First-principles data

At the r2SCAN meta-GGA level, LiRh2Be2 [P4/mbm] shows a real part ε_1 of the complex permittivity for 633 nm light of -0.22 and an imaginary part of the dielectric function at 633 nm of 15.

According to r2SCAN meta-GGA, CsUTeO6 [Imma] has an E_above_hull of 0.0 meV/atom, a cohesive energy of 5.13 eV/atom, a density ρ of 6.29 g/cm3 and a ΔH_f (incl. SOC) of -2.315 eV/atom.

At the r2SCAN meta-GGA level, La6Ag5In [Cmmm] shows a reflectance at a wavelength of 450 nm of 48 %, a reflectance at a wavelength of 550 nm of 52 %, a reflectance at a wavelength of 633 nm of 55 % and a reflectance at a wavelength of 650 nm of 56 %.

At the r2SCAN meta-GGA level, V2Cr3 [I4/mmm] (remark: metallic, and in good metals electrons carry most of the heat) shows a bulk modulus divided by modulus of rigidity of 1.51, a longitudinal sound velocity v_L of 5.76 km s⁻¹, a shear wave velocity of 3.42 km s⁻¹, a mean sound velocity v_m of 3.78 km s⁻¹, a T_D of 482 K and a κ_L,min of 1.3 W m⁻¹ K⁻¹.

Experiment gives SrB2S4 (R-3) a volume of 21.93 Å³/atom (diffraction). At the r2SCAN meta-GGA level, SrB2S4 [Cccm] shows a volume per atom of 20 Å³ per atom.

According to HSE06 hybrid DFT, La2ZnN2 [I4/mmm] has a calculated VBM–CBM gap of 0.0 eV.

According to r2SCAN meta-GGA, Fr3AmSb2O6 [P-3m1] has an E_above_hull of 0.0 meV/atom, a density ρ of 7.21 g/cm3 and a ΔH_f (incl. SOC) of -1.948 eV/atom.

According to r2SCAN meta-GGA, Ca2PtIn [Amm2] has a real part ε_1 of the complex permittivity for 633 nm light of -3.7 and an imaginary part of the dielectric function at 633 nm of 7.0.

At the r2SCAN meta-GGA level, Na2PdO3 [C2/m] shows a r2SCAN band gap without spin-orbit coupling of 1.43 eV.

According to r2SCAN meta-GGA, Pr7Ni3 [P63mc] has an enthalpy of formation of -0.2 eV/atom.

At the r2SCAN meta-GGA level, Y5Rh2Zn [I4/mcm] shows a saturation magnetic polarisation J_s of 0.020 T and a spin polarisation P(E_F) of 8 %.

At the r2SCAN meta-GGA level, Ca5PtAg2 [Pbam] shows a bandgap calculated with spin–orbit coupling (SOC) of 0.00 eV.